formula & symmetry & theory & result & observed \\
\hline
LiGdF$_4$ & I4$_1$/a, #88 & revPBE & spin moment of Gd 6.84 μB & - \\
Gd$_4$GaSbS$_9$ & Aea2, #41 & PBE0 & spin moment of Gd 6.99 μB & - \\
K$_3$GdF$_6$ & P2$_1$/c, #14 & DFT (LDA) & spin moment of Gd 6.75 μB & - \\
GdFeO3 perovskite & - & r2SCAN0 & spin moment of Gd 6.90 μB; spin moment of Fe 4.06 μB & - \\
GdPt2 & Fd-3m & DFT (PBE) & spin moment of Gd 6.95 μB & - \\
Ba$_2$GdInSe$_5$ & Cmc2$_1$, #36 & vdW-DF3-opt2 & spin moment of Gd 6.88 μB & - \\
orthorhombic GdMnO$_3$ & - & r2SCAN+D4 & spin moment of Gd 6.85 μB; spin moment of Mn 3.26 μB & - \\
BaGd$_2$CuO$_5$ & Pnma, #62 & DFT (PBE) & spin moment of Gd 6.80 μB; spin moment of Cu 0.54 μB & - \\
Gd$_5$Si$_3$ & P6$_3$/mcm, #193 & r2SCAN+D3 & spin moment of Gd 7.31 μB & - \\
Ba3Gd2P4S16 & Pbcn & revPBE+D3 & spin moment of Gd 6.89 μB & - \\
Ca$_4$GdO(BO$_3$)$_3$ & Cm, #8 & HSEsol & spin moment of Gd 6.84 μB & - \\
GdVO4 & I41/amd & HSEsol & spin moment of Gd 6.88 μB & - \\
GdSi & Pnma & r2SCAN0 & spin moment of Gd 7.30 μB & - \\
GdNi & Cmcm, #63 & HSEsol & spin moment of Gd 7.12 μB; spin moment of Ni 0.13 μB & ordered moment 0.12 μB (for Ni, roughly, spin and orbital parts together, opposite to the Gd moments, at 25 K, by x-ray magnetic circular dichroism, on a polycrystal) \\
GdB6 & Pm-3m & RPBE & spin moment of Gd 6.78 μB & ordered moment 6.9 μB (for Gd, neutron diffraction) \\
GdPt & Pnma, #62 & revPBE & spin moment of Gd 6.97 μB & - \\
Gd(NO$_3$)(OH)$_2$ & P2$_1$, #4 & DFT (r2SCAN) & spin moment of Gd 6.80 μB & - \\
huntite-type GdFe$_3$(BO$_3$)$_4$ & - & DFT (LDA) & spin moment of Gd 6.78 μB; spin moment of Fe 3.63 μB & - \\
C15 GdFe$_2$ & Fd$\bar{3}$m, #227 & rVV10 & spin moment of Gd 7.27 μB; spin moment of Fe 1.91 μB & - \\
NaCl-type GdN & - & r2SCANh & spin moment of Gd 6.95 μB & GdN (Fm-3m): ordered moment 7 μB (film, 79.4 nm, for Gd, SQUID saturation magnetisation) \\
GdC2 & I4/mmm & DFT (LDA) & spin moment of Gd 6.78 μB & - \\
GdAlO$_3$ perovskite & Pnma, #62 & DFT (PBEsol) & spin moment of Gd 6.79 μB & ordered moment 6.1 μB (for Gd, below 0.83 of the Néel temperature, neutron diffraction) \\
Gd$_3$Ga$_5$O$_{12}$ garnet & - & r2SCAN+D3 & spin moment of Gd 6.88 μB & - \\
GdAg$_2$ & I4/mmm, #139 & AM05 & spin moment of Gd 6.98 μB & - \\